BaSr5Se3Te3 in Cm
functional: DSH
theoretical band-gap energy: 3.1 eV

Pt3InSb in P-6m2
functional: r²SCAN
density: 14.24 g/cm^3
average nearest-neighbour interatomic distance: 2.666 angstrom
cell length a: 4.455 angstrom
lattice parameter c: 5.575 angstrom
mean distance d_avg of the 11 nearest atoms from the Pt site: 2.876 angstrom

Sc2Ge in P4/nmm
functional: GGA-PBEsol
mean density of states in a window of roughly ±0.2 eV centred on EF: 0.802 states/eV per atom
Voigt–Reuss–Hill shear modulus: 54.07 GPa
Young's modulus (Voigt–Reuss–Hill average): 133.4 GPa
elastic constant C11: 124.1 GPa
elastic constant C12: 60.49 GPa
elastic constant C13: 45.77 GPa

Mg2La2Sb2N in I4/mmm
functional: PET-OMAD-S (machine-learned potential)
remark: without LO-TO splitting
ω_max(Γ): 345 cm^-1

RhNiP in F-43m, in the unit cell of CuNiP
functional: LDA
magnetization M: 0.0 μB/atom

ordered AlP0.5Sb0.5 in P3m1, under biaxial strain of +3% in the (0001) plane
functional: r²SCAN
theoretical band-gap energy: 0.5 eV

TlSiO3 in P-31m
functional: MS-PBEl
mean density of states in a window of roughly ±0.2 eV centred on EF: 0.050 states/eV per atom

Ra4As3PH4 in R3m
functional: TM
me*: 0.47 m0

Al3NPAs in Imm2, external pressure of 7.5 GPa
functional: GGA-PBEsol
theoretical lowest direct band-gap energy E_dir: 0.636 eV

Au4Si in I-42m, -4.5% [110] uniaxial strain
functional: SG4
remark: without LO-TO splitting
ω_max(Γ): 346 cm^-1

SrPdCl6 in R-3
functional: N12
volume: 26 A^3/atom

SnGe7Si4 in P1, under biaxial strain of +0.8% in the (001) plane
functional: GGA-PBEsol
elastic strain energy: 1.534 meV atom⁻¹
average in-plane normal stress (+ tensile, − compressive): 1.337 GPa

Ti2Sn3S7Se3 in P3m1
functional: HSE06+D3(BJ)
volume: 21 A^3/atom

SrHg3Ga in I4mm, -1.5% [100] uniaxial strain
functional: HSEsol
volume: 24 A^3/atom

B3PSb2 in P3m1
functional: GGA-PBEsol
lowest Γ-point phonon frequency excluding acoustic modes (imaginary reported as negative): 59.81 cm^-1

KErPo2 in P6_3/mmc
functional: HSE
volume: 38 A^3/atom

KRhO2 in R3m
functional: r²SCAN
remark: without LO-TO splitting
ω_max(Γ): 510 cm^-1

Cd3Al2GaSb3Te3 in Cm
functional: LDA
me*: 0.04 m0

SrPt5 in P6/mmm, under biaxial strain of -2.4% in the (10-10) plane
functional: CHGNet 0.3.0 (machine-learned potential)
elastic strain energy: 13.85 meV atom⁻¹
average in-plane normal stress (+ tensile, − compressive): -4.496 GPa

ordered ScTe0.5Se0.5 in P6_3/mmc
functional: RPA@r2SCAN
formation energy: -1.6 eV per atom

Rb4AuHCl2 in P2/m
functional: LDA (VWN)
remark: doubtful
hole effective mass mh* harmonically averaged over directions: 3.081 m0

IrNiGe2 in Pmc2_1
functional: r²SCAN
mean density of states in a window of roughly ±0.2 eV centred on EF: 0.287 states/eV per atom

cubic MgO2, (001)-plane biaxial strain: -3%, cell clamped out of plane
functional: HSE
theoretical band-gap energy: 6.4 eV
lab value: MgO2 (Pa-3): optical gap 4.41 eV (nanostructure, UV-Vis absorption)

YScIn2N4 in R-3m, at 10 GPa
functional: HSE
theoretical lowest direct band-gap energy E_dir: 3.551 eV

Cu3VS3Se in R3m, -0.75% [11-20] uniaxial strain
functional: GGA-PBEsol
elastic strain energy: 0.208 meV atom⁻¹
axial stress under uniaxial loading (tensile positive): -0.459 GPa

Hg6Se4TeS in Cm
functional: r2SCANh
volume: 30 A^3/atom

Rb2SBr6 in Fm-3m
functional: PBEsol+D3
volume: 29 A^3/atom

SnPbSi in P-3m1
functional: r²SCAN
volume: 32 A^3/atom

CaPd2Ag4 in I4/mmm
functional: GGA-PBEsol
mean density of states in a window of roughly ±0.2 eV centred on EF: 0.327 states/eV per atom
Voigt–Reuss–Hill shear modulus: 32.86 GPa
Young's modulus (Voigt–Reuss–Hill average): 89.53 GPa
elastic constant C11: 140.6 GPa
elastic constant C12: 108.1 GPa
elastic constant C13: 71.82 GPa

tetragonal FeSi2
functional: GGA-PBEsol
formation energy: -0.5 eV per atom
lab value: formation enthalpy -77.8 kJ/mol (tetragonal)

Cu4SnPbSe6 in Cm
functional: r²SCAN
mean density of states in a window of roughly ±0.4 eV centred on EF: 0.379 states/eV per atom

Cu2InGaSe2S2 in Fmm2, -2.25% [010] uniaxial strain
functional: r²SCAN
theoretical lowest direct band-gap energy E_dir: 0.400 eV
lab value: Cu2InGaSe2S2 (alloy, I-42d): band gap 1.56 eV (nanostructure, 295 K, optical absorption)